MnNaF₄ (P2₁/c, monoclinic) by r2SCAN+U → volume per atom 12.8 A^3/atom [experimental value: volume 12.78 Å³/atom (diffraction)]
ordered LiBa₀.₅Ca₀.₅I₃ (Amm2, orthorhombic) by r²SCAN → decomposition energy ΔE_d (compound minus competing phases) 46 meV per atom
CrRb₂F₆ (C2/m, monoclinic) by r2SCAN+rVV10 (remark: the magnetic order is undecided) → maximum local magnetic moment 1.60 μ_B, volume magnetization μ_0M 0.17 T, energy change from FM to the most stable non-FM ordering 0.0 meV per magnetic atom
Co₂TaHf (Fm3̄m, cubic) by GGA-PBEsol → volume per atom 14.5 A^3/atom